Crystal  Symmetry  System  Theory  Remark  Result  expt.
Cu₄Al  P2₁3, #198  point defect Cd_Al, 1 in 8  DFT-PBEsol  -  density of states within about 0.4 eV of the Fermi energy 0.312 states/eV per atom  -
Rb4CuSi2O7  P-1  neutral Rb interstitial, 28-atom cell  DFT (r2SCAN)  doubtful  calculated widest DOS gap near the Fermi level E_F 1.335 eV  -
BaZnIn₄  Cmcm, #63  (110)-oriented surface, 9.0 Å film  PET-OMAD-S (machine-learned potential)  -  surface energy 0.52 J m-2  -
MoPt₉In₂  P4/mmm, #123  point defect Cu_Pt (site 3 of 4), 1 in 18  hybrid DFT (HSE06)  doubtful: it includes the strain energy of another functional's geometry  substitution energy E_sub 0.22 eV  -
CdCl2-type cadmium bromide  -  2D form, 5 layers  LDA (VWN)  -  calculated E_g^dir 2.621 eV  bulk CdBr2 (R-3m): optical gap = 4.96 eV (lowest exciton absorption band)
palladium (Pd)  Fm3̄m, #225  point defect Li_Pd, 1 in 27  r²SCAN+SOC  doubtful: it includes the strain energy of another functional's geometry  substitution energy E_sub -1.14 eV  -
LaPtPdIn  R3m, #160  point defect Ag_In, 1 in 8  DFT (r2SCAN)  -  a-axis length 4.637 Å; cell parameter along the c axis 14.31 Å; ⟨d⟩ from the doped site to its 6 NNs 2.766 Å; relative variation of the volume per atom -0.597 %  -
SrLa₂Ag  P4mm, #99  (110)-oriented surface, 10.6 Å film  v2-sregTM  -  density of states within about 0.2 eV of the Fermi energy 1.202 states/eV per atom  -
MgMn₅Se₆  P6̄2m, #189  -  BLYP  doubtful: it includes the strain energy of another functional's geometry  formation enthalpy -0.60 eV atom⁻¹  -
Sr3GeSe4  Pmn21  neutral Sr vacancy (site 1 of 2), 32-atom cell, from the pure elements  hybrid DFT (HSE06)  -  defect formation enthalpy ΔH_f 4.66 eV  -
Hf₃Rh₂CuGaAl₂  Cm, #8  point defect Sn_Al, 1 in 6  GAM  doubtful: it includes the strain energy of another functional's geometry  substitution energy E_sub 0.21 eV  -
AgPbI₃  Cmc2₁, #36  -  PET-OMAD-S+D3(BJ) (machine-learned potential)  -  volume per atom 35.5 A^3/atom  -